When Mo<sub>3</sub>PtSe<sub>4</sub>Te<sub>4</sub> (R3m, no. 160) is calculated with DFT (LDA), the near-Fermi-level density of states (DOS, window half-width ≈ 0.4 eV) is 0.395 states/eV per atom.
We ran DFT-r2SCAN on Co<sub>4</sub>RhNiAl<sub>6</sub> (Imm2, no. 44) and found that its spin polarisation near the Fermi level is 38.89 % and its maximum site-projected spin moment is 0.658 μ_B.
When a neutral Mg vacancy in MgZrPdAg (F-43m) (32-atom cell) is calculated with DFT-PBEsol, the near-Fermi-level density of states (DOS, window half-width ≈ 0.4 eV) is 0.691 states/eV per atom.
We ran DFT-PBEsol on a neutral Co vacancy (next to 8 Co and 4 Ir) in TiIrCo6 (P4/mmm) (32-atom cell, from the pure elements) and found that its E<sub>f</sub> is 1.87 eV.
We ran DFT-HSE06 on Ac<sub>4</sub>CuAg<sub>3</sub>O<sub>4</sub>SeS<sub>3</sub> (Cm, no. 8) and found that its V/N is 20.1 Å³/atom.
We ran DFT-PBEsol on the neutral O<sub>i</sub> defect in Zr<sub>5</sub>N<sub>2</sub> (P-1, no. 2) (28-atom cell, N-rich) and found that its E<sub>f</sub> is -5.40 eV.
We ran DFT-HSE06 on C substituting for N (site 4 of 6) in Sc2In3AlN6 (Pmm2) (1 in 12) (remark: doubtful: the k-mesh, or the interpolation on it, may be too coarse) and found that its computed width of the largest electronic gap close to E<sub>F</sub> is 1.367 eV.
We ran DFT (LDA) on Ti substituting for V in VTe2 (P-3m1) (1 in 9) (remark: doubtful) and found that its ΔE<sub>sub</sub> is -1.33 eV.
We ran optB88-vdW on a (101) surface slab of Ir<sub>3</sub>Si (about 11 Å thick, with Pt for the outermost Ir) and found that its vacuum work function is 5.29 eV.
When the Si<sub>Al</sub> defect (4-fold site) in La<sub>2</sub>Ag<sub>4</sub>ZnAl<sub>3</sub> (C222, no. 21) (1 in 9) is calculated with PET-OMAD-S (machine-learned potential), the ΔE<sub>sub</sub> is -0.26 eV.
When the (1 0 0) BaY<sub>2</sub>NiO<sub>5</sub> surface (Immm, no. 71) (3.7 Å film) is calculated with DFT-r2SCAN (remark: not the ground state), the electron affinity χ is 1.81 eV.
We ran r2SCAN+rVV10 on the neutral Al<sub>Cu</sub> defect in Sr<sub>2</sub>Cu<sub>3</sub>Al<sub>6</sub> (P31m, no. 157) (33-atom cell) and found that its near-Fermi-level density of states (DOS, window half-width ≈ 0.4 eV) is 0.398 states/eV per atom.
We ran PBEsol+SOC on the Co<sub>Al</sub> defect in L10 titanium monoaluminide (1 in 16) and found that its near-Fermi-level density of states (DOS, window half-width ≈ 0.4 eV) is 0.924 states/eV per atom, its total spin moment m<sub>s</sub> of the cell is 0.861 μ_B, its maximum site-projected spin moment is 0.654 μ_B and its maximum on-site orbital magnetic moment (absolute value) is 0.037 μ_B.
When the neutral V<sub>Cr</sub> defect in NaLi<sub>2</sub>CrO<sub>4</sub> (I-42m, no. 121) (32-atom cell, from the pure elements) is calculated with r2SCAN+rVV10, the E<sub>f</sub> is 11.87 eV.
When Ti4Co7Ge3Si3 (R3m) is calculated with HSEsol, the near-Fermi-level density of states (DOS, window half-width ≈ 0.4 eV) is 0.609 states/eV per atom.
We ran DFT-PBEsol on the (0 0 1) Ta<sub>3</sub>GeSi<sub>5</sub> surface (C2, no. 5) (13.2 Å film) and found that its γ<sub>surf</sub> is 2.62 J/m^2.
We ran DFT (LDA) on the (1 0 0) TaRhNiCu surface (I-4m2, no. 119) (7.6 Å film) and found that its vacuum work function is 4.90 eV.
We ran r2SCAN+D3(BJ) on a nanosheet of Sn<sub>4</sub>PtS<sub>8</sub>Se<sub>2</sub> (Cm, no. 8) (2 layers) (remark: doubtful: the reference from which the result counts may be unsound) and found that its ionization potential is 6.43 eV.
When the (1 1 0) Sc<sub>2</sub>IrCo surface (Fm-3m, no. 225) (4.4 Å film) is calculated with DFT-PBEsol, the net magnetic moment μ is 0.00 μ_B/atom.
We ran v2-sregTM on Zr<sub>3</sub>C<sub>2</sub> (R-3m, no. 166) and found that its near-Fermi-level density of states (DOS, window half-width ≈ 0.2 eV) is 0.441 states/eV per atom.
We ran DFT-HSE06 on Pt<sub>5</sub>In<sub>3</sub> (Pbam, no. 55) and found that its computed energy band gap is 0.00 eV.
When Co substituting for Li in LiIO3 (P3) (1 in 6) is calculated with DFT-PBEsol, the ΔE<sub>sub</sub> is 4.06 eV.
When the (0 1 0) RbKSe<sub>5</sub> surface (Cm, no. 8) (16.8 Å film) is calculated with DFT (LDA) (remark: doubtful: the cells may differ in a second way, such as a distortion that only some of them made, so their differences needn't come from the stated change), the ionization potential is 4.39 eV.
We ran SevenNet-l3i5 (machine-learned potential) on the neutral Rh<sub>Yb</sub> defect in YbRh<sub>2</sub> (Fd-3m, no. 227) (24-atom cell, Yb-rich) and found that its E<sub>f</sub> is 3.55 eV.
We ran DFT-r2SCAN on the Rb<sub>Ba</sub> defect in BaTi<sub>2</sub>HfO<sub>6</sub> (Pmn2<sub>1</sub>, no. 31) (1 in 4) and found that its computed width of the largest electronic gap close to E<sub>F</sub> is 2.757 eV and its computed HOMO-LUMO energy gap ΔE<sub>HL</sub> is 0.000 eV.
We ran DFT-HSE06 on the neutral V<sub>C</sub> defect (site 4 of 4) in Hf<sub>5</sub>Ta<sub>2</sub>C<sub>7</sub> (C2/m, no. 12) (42-atom cell) and found that its near-Fermi-level density of states (DOS, window half-width ≈ 0.4 eV) is 0.180 states/eV per atom.
We ran SOGGA on Lu4Se3S (Pm-3m) and found that its near-Fermi-level density of states (DOS, window half-width ≈ 0.4 eV) is 0.408 states/eV per atom and its mixing enthalpy with respect to Fm-3m LuS and Fm-3m LuSe is 21.24 meV per atom.
When the Ag<sub>Cd</sub> defect in cadmium indium oxide (I4<sub>1</sub>/amd, no. 141) (1 in 4) is calculated with DFT-r2SCAN, the ΔE<sub>sub</sub> is 3.40 eV.
We ran DFT-HSE06 on MgFe<sub>4</sub>Sn<sub>6</sub> (I-42m, no. 121) and found that its near-Fermi-level density of states (DOS, window half-width ≈ 0.4 eV) is 0.336 states/eV per atom, its spin polarisation near the Fermi level is 2.10 % and its maximum site-projected spin moment is 2.792 μ_B.
When GaSBr (Pmn2<sub>1</sub>, no. 31) is calculated with MACE-MPA-0+D3(BJ) (machine-learned potential), the lowest ω<sub>opt</sub>(Γ) (< 0 if imaginary) is 44.51 cm⁻¹.
When titanium nickelide (Cmcm, no. 63) is calculated with r2SCAN+rVV10, the V/N is 13.3 Å³/atom. Experimentally, TiNi (P21/m) has a volume of 13.64 Å³/atom (diffraction).
We ran DFT (LDA) on the Pb<sub>Tl</sub> defect in Tl<sub>2</sub>TeCl<sub>2</sub>Br<sub>4</sub> (C2/m, no. 12) (1 in 8) and found that its computed width of the largest electronic gap close to E<sub>F</sub> is 1.587 eV and its computed HOMO-LUMO energy gap ΔE<sub>HL</sub> is 0.000 eV.